Rh$_2$AlB$_2$ (I4/mmm)
functional: PBEsol
density of states within about 0.2 eV of the Fermi level: 0.356 states/eV per atom
Drude plasma energy (mean over directions): 4.305 eV
Drude plasma energy (in the basal plane): 4.910 eV
Drude plasma energy (along c): 2.719 eV
resistivity times mean free path, ρλ (mean over directions): 12.06 10⁻¹⁶ Ω m²
resistivity times mean free path, ρλ (in the basal plane): 9.168 10⁻¹⁶ Ω m²

RbMgTeI (P3m1)
functional: PBEsol
static dielectric constant: 6.8

BaCaScTaO$_6$ (F-43m)
functional: TASK
calculated band gap: 4.31 eV

MgGeN2 (R3m), +1% biaxial strain in the (10-10) plane
functional: PET-OMat-S (machine-learned potential)
energy relative to the unstrained cell: 1.937 meV/atom
mean in-plane stress, positive in tension: 2.501 GPa

B1 indium nitride, -3% uniaxial strain parallel to [110]
functional: GFN1-xTB (tight binding)
volume: 14.2 Å³/atom
measured: unstrained InN (P63mc): volume 15.39 Å³/atom (diffraction)

CaLaTi$_4$Ir$_6$ (I4/mmm)
functional: LDA
remark: doubtful: it includes the strain energy of another functional's geometry
formation energy: -0.75 eV/atom

Sc$_2$InN$_3$ (P-3m1), +1% uniaxial strain parallel to [0001]
functional: evGW0@PBEsol
calculated band gap: 2.22 eV

ordered Cd$_{0.25}$Zn$_{0.75}$Te (R3m), +3% uniaxial strain parallel to [11-20]
functional: PBEsol
lowest optical phonon at the zone centre (negative if imaginary): 27.49 cm⁻¹

Zr$_2$PtNiGe$_2$ (R3m)
functional: SCAN+rVV10
calculated band gap: 1.04 eV

Cd$_2$Si$_2$P$_3$Sb (C2), using the Cd$_2$Si$_2$P$_3$As cell parameters
functional: PBEsol
remark: without LO-TO splitting
highest zone-center phonon frequency: 503 cm-1

inverse Heusler Fe$_2$CoSi (F-43m)
functional: HSE06
remark: doubtful: the run may have ended in a false, metastable or unconverged electronic or spin state
net magnetic moment: 1.60 μB/atom
measured: saturation moment per atom 1.22 μB (polycrystal, 5 K, SQUID magnetometry at 5 T)

GeHf$_2$SiSb$_2$ (P-4m2)
functional: HSE06
calculated band gap: 0.00 eV

Cs2SrPb2Se4 (C2/m)
functional: r2SCAN+rVV10
formation energy: -1.29 eV/atom

SrAsPN$_4$ (Cc), using the CaAsPN$_4$ cell parameters
functional: PBEsol
remark: without LO-TO splitting
highest zone-center phonon frequency: 1056 cm-1

Sr$_2$CaAl (P4mm)
functional: SevenNet-0 (machine-learned potential)
remark: doubtful: it relaxed to a cell whose proportions differ from the given one's by over 8%
bulk modulus: 16 GPa

TiTaGaC (P-3m1)
functional: HSE06
lowest optical phonon at the zone centre (negative if imaginary): 79.60 cm⁻¹

PbMgSe$_2$ (R3m)
functional: rVV10
hole mass (harmonic mean over directions): 0.886 m_e
shear modulus (Hill average): 11.19 GPa
Young's modulus (Hill average): 30.47 GPa
elastic constant C11: 54.93 GPa
elastic constant C12: 29.55 GPa

Mg$_2$Pb$_2$SnS$_5$ (R3m), -1.2% uniaxial strain parallel to [0001]
functional: MACE-MPA-0 (machine-learned potential)
volume: 22.9 Å³/atom

NbRuSi (P-6m2), using the NbRuGe cell parameters
functional: PBEsol
lowest optical phonon at the zone centre (negative if imaginary): 127.5 cm⁻¹

Co$_4$AlIn$_2$Ge (Pmmm)
functional: rVV10
calculated band gap: 0.00 eV

tin disulfide (SnS$_2$) (I-42d)
functional: TM
volume: 26.6 Å³/atom

Ag3Rb2KSb2 (R-3m)
functional: r2SCAN+D3(BJ)
formation energy: -0.38 eV/atom

HfSn$_3$SSe$_7$ (P3m1)
functional: TASK
hole mass (harmonic mean over directions): 0.361 m_e

BeCdSn$_2$P$_4$ (I-4)
functional: PBEsol
remark: doubtful
mean electron effective mass: 0.11 m_e